Calculated properties

PBE+D3(BJ) predicts that a (100) surface slab of AlNaSi (slab thickness of about 8 Å) has an E_vac − E_CBM of 3.2 eV.
rVV10 predicts that vulcanite copper monotelluride (Pmmn) has a heat of formation of 0.0 eV/atom. As measured, CuTe (Pmmn) has a formation enthalpy of -23.5 kJ/mol (give or take 0.016, at 298 K, from the electromotive force of cells).
HSE06@PBE gives MgCdS2 (R-3m) a computed band gap Eg of 2.4 eV.
r2SCAN meta-GGA predicts that barium iron tantalate (P4/mmm) (remark: not the ground state) has an a-axis length of 4.027 Å, a c lattice constant of 8.314 Å, a theoretical density of 7.481 g cm⁻³, a mean nearest-neighbour (NN) spacing of 2.148 Å and an average distance d_avg from Fe to the 6 nearest atoms of 2.073 Å.